{"compound": "RbTl3I4", "space_group": "Cmmm", "method": "GGA-PBEsol", "V/N [Å3/atom]": 43}
{"compound": "InGa5P2As4", "space_group": "Pm", "system": "+1.2% biaxial strain in the (001) plane", "method": "PET-OMAD-S (machine-learned potential)", "energy relative to the unstrained structure [meV atom⁻¹]": 2.964, "mean biaxial stress (tension positive) [GPa]": 1.688}
{"compound": "In3BN4", "space_group": "Imm2", "method": "PET-MAD-S 1.6 (machine-learned potential)", "E_form [eV atom⁻¹]": 0.0}
{"compound": "IrNiSi", "space_group": "P4/nmm", "system": "pressurized to 6 GPa", "method": "r²SCAN", "a-axis length [angstrom]": 3.481, "lattice constant c [angstrom]": 5.949, "ρ_calc [g cm⁻³]": 12.85, "average nearest-neighbor distance [angstrom]": 2.315, "shortest bond length from Ni to its first coordination sphere [angstrom]": 2.304, "longest center-to-vertex distance in the Ni coordination polyhedron [angstrom]": 2.731}
{"compound": "Hg2Cd3S4Te", "space_group": "R3m", "method": "PET-OMat-S (machine-learned potential)", "E_form [eV atom⁻¹]": -0.4}
{"compound": "Y3GeN", "space_group": "Pm-3m", "method": "GGA-PBEsol", "ρ_calc [g cm⁻³]": 5.788, "average nearest-neighbor distance [angstrom]": 2.525, "a-axis length [angstrom]": 4.663, "⟨d⟩ from the Y site to its 2 NNs [angstrom]": 2.331}
{"compound": "Mn2Pt10AsP", "space_group": "I4/mmm", "system": "magnetic ordering: ferromagnetic", "method": "GGA-PBEsol", "density of electronic states g(E) within roughly 0.4 eV on either side of the Fermi level [states/eV per atom]": 0.473, "spin polarization P close to the Fermi level [%]": 38.68, "maximum site-projected spin moment [μ_B]": 3.938}
{"compound": "Li4Co3IrTe8", "space_group": "R-3m", "method": "SevenNet-l3i5 (machine-learned potential)", "remark": "without LO-TO splitting", "highest Γ-point phonon frequency [cm-1]": 465}
{"compound": "tetragonal barium molybdate(VI)", "system": "+3% biaxial (001) strain at constant perpendicular cell length", "method": "HSE", "average nearest-neighbor distance [angstrom]": 1.938, "shortest bond length from O to its first coordination sphere [angstrom]": 1.766, "longest center-to-vertex distance in the O coordination polyhedron [angstrom]": 1.766}
{"compound": "HgS", "space_group": "P42/mnm", "observed": "HgS (F-43m): volume 25.05 Å³/atom (diffraction)", "method": "r²SCAN", "V/N [Å3/atom]": 27}
{"compound": "CrWN2", "space_group": "R3m", "system": "UUD spin structure", "method": "GGA-PBEsol", "total magnetic moment per atom [μ_B/atom]": 0.2}
{"compound": "Ca2SnSe4", "space_group": "Cmmm", "method": "LDA", "remark": "doubtful: the gap is so narrow that the bands may be inverted", "CBM effective mass [m_e]": 0.13}
{"compound": "BiTeSe3", "space_group": "P21/m", "system": "pressurized to 0.5 GPa", "method": "GGA-PBEsol", "density of electronic states g(E) within roughly 0.2 eV on either side of the Fermi level [states/eV per atom]": 0.350}
{"compound": "AgPbSeF", "space_group": "P4/nmm", "system": "-1% biaxial strain parallel to (001)", "method": "r²SCAN", "computed min. direct gap [eV]": 1.934}
{"compound": "LiHg2AlSe4", "space_group": "I-4", "method": "PET-OMat-S+D3(BJ) (machine-learned potential)", "V/N [Å3/atom]": 26}
{"compound": "C5H8NO3PS", "space_group": "P21/c", "system": "at 4.5 GPa", "method": "DD-r2SCANH", "computed band gap [eV]": 5.2}
{"compound": "Al4BAs5", "space_group": "I-4m2", "system": "lattice fixed to that of Al4BP5", "method": "r2SCANh", "computed band gap [eV]": 1.5}
{"compound": "ordered Hf0.5Zr0.5Fe2", "space_group": "P-3m1", "method": "MACE-MPA-0 (machine-learned potential)", "incompressibility [GPa]": 157}
{"compound": "MnNi6Ga", "space_group": "P-6m2", "method": "GGA-PBEsol", "total magnetic moment per atom [μ_B/atom]": 0.6}
{"compound": "MnCoB2", "space_group": "Pmc21", "system": "pressurized to 6 GPa", "method": "GGA-PBEsol", "longest center-to-vertex distance in the Co coordination polyhedron [angstrom]": 2.123, "volume change [%]": -1.892}
{"compound": "Na2CoSe2", "space_group": "Ibam", "system": "UUD spin structure", "method": "BEEF-vdW", "density of electronic states g(E) within roughly 0.4 eV on either side of the Fermi level [states/eV per atom]": 0.623, "spin polarization P close to the Fermi level [%]": -20.00, "maximum site-projected spin moment [μ_B]": 2.092, "energy relative to the state initialized with parallel spins [meV per Co atom]": -13.63}
{"compound": "phenanthrene (C14H10)", "system": "pressurized to 2 GPa", "method": "HSE06+D3", "computed band gap [eV]": 3.5}
{"compound": "wolframite-type gallium orthotantalate", "system": "-2% biaxial strain parallel to (010)", "method": "r²SCAN", "remark": "doubtful", "hole effective mass mh* harmonically averaged over directions [m_e]": 1.301}
{"compound": "TaW4Ru4", "space_group": "I4/mmm", "method": "r²SCAN", "incompressibility [GPa]": 289}